DFT results

r²SCAN predicts that the (101) surface of LaAsO [P21/m] has a work function of 2.51 eV.
r²SCAN predicts that the (11-22) surface of ZnSnS2 [P63mc] has a surface energy σ of 0.36 J/m2.
r2SCAN+rVV10 gives a (11-1) slab of SiPF7 [P1] a surface energy σ of 0.11 J/m2.
DD-RSH-CAM with spin-orbit coupling predicts that BeGaAsTe [P3m1] has a calculated band-gap energy of 1.10 eV.
r2SCAN+rVV10 gives (NO)(PF6) [I213] an average volume per atom of 11.6 A^3/atom.
HSE predicts that Ca2CdO2Cl2 [C2/m] has a calculated band-gap energy of 4.87 eV.
In the lab, Bi2O3 (phase not stated) shows a band gap of 2.8 eV (300 K, direct). HSE gives Bi2O3 [Iba2] a calculated band-gap energy of 3.01 eV.
r2SCAN, for the best-conducting or the mean polarisation predicts that MgZr2N3 [I41/amd] has a lowest plasmon energy for the electric field along the most conductive direction or averaged over directions of 1.88 eV.
r2SCAN+rVV10 predicts that TlYTe2 [R-3m] has an average volume per atom of 34.1 A^3/atom.
r²SCAN gives TlGa3Al4I16 [P1] a bulk modulus B0 of 5 GPa.
r2SCAN+rVV10 gives BiZnAlSe4 [P4/nnc] an average volume per atom of 24.5 A^3/atom.
r2SCAN+U gives TiWO4 [Cmmm] a maximum local magnetic moment of 0.87 μB, a saturation magnetization of 0.00 T and an energy advantage of parallel spin alignment over the best alternative arrangement of -91 meV per magnetic atom.
HSE06 with spin-orbit coupling where it matters, averaged at 300 K, over all directions gives ZrNb2WO4(AsO4)4 [Pm] a ⟨mh*⟩ (HSE06) of 2.50 m₀.
r2SCAN+rVV10 predicts that RbKAuSb [Pmmn] has a magnetic moment per atom of 0.00 μ_B/atom.
r2SCAN+rVV10 predicts that a (103) slab of OsTe3 [Pnnm] has a surface energy σ of 0.69 J/m2.
r2SCAN+rVV10 predicts that Bi4Sb2O9 [Aem2] has a magnetic moment per atom of 0.00 μ_B/atom.
r2SCAN+rVV10 predicts that Ba6PdPt2 [P-3m1] has an E_f of -0.58 eV per atom.
r2SCAN+rVV10 predicts that Cu2TiSe3 [Pmmn] has an E_f of -0.73 eV per atom.
r²SCAN gives Ba4Bi3CdO12 [R-3c] an average volume per atom of 15.9 A^3/atom.
r²SCAN predicts that a (100) slab of Ba2HfTiO6 [Fm-3m] has an ionization potential (IP) of 4.02 eV.
r²SCAN gives SrWO4 [I41/amd] a G-modulus of 23 GPa and an elastic modulus of 62 GPa.
r2SCAN+U gives Ba2Cu3O5 [Cmmm] a bulk modulus B0 of 105 GPa.
r2SCAN+rVV10 predicts that MoSb2 [C2/m] has a magnetic moment per atom of 0.00 μ_B/atom.
r²SCAN gives ZrNb3V7Mo [R3m] an E_f of -0.05 eV per atom.
r2SCAN+rVV10 gives Na4SnGeBr2Cl6 [P1] a bulk modulus B0 of 18 GPa.
r²SCAN gives TiSn3O8 [Immm] a G-modulus of 101 GPa and an elastic modulus of 263 GPa.
r²SCAN gives KNa4(CN2)2(N3) [C2/m] a calculated band-gap energy of 3.36 eV.
In the lab, CO2 (Pa-3) shows a volume of 14.82 Å³/atom (150 K, diffraction). r²SCAN gives CO2 [P42/mnm] an average volume per atom of 14.7 A^3/atom.
r²SCAN gives Ta2Mo4C3N3 [P-62m] a G-modulus of 260 GPa and an elastic modulus of 629 GPa.
r²SCAN gives Ta16B15 [Cmm2] a magnetic moment per atom of 0.00 μ_B/atom.
Experiment gives HfO2 (phase not stated) a static permittivity of 21 (approximate value). PBE0 gives HfO2 [I4/m] a static dielectric constant κ of 10.1.
r²SCAN predicts that Ni2Al3Si [R3m] has an average volume per atom of 14.3 A^3/atom.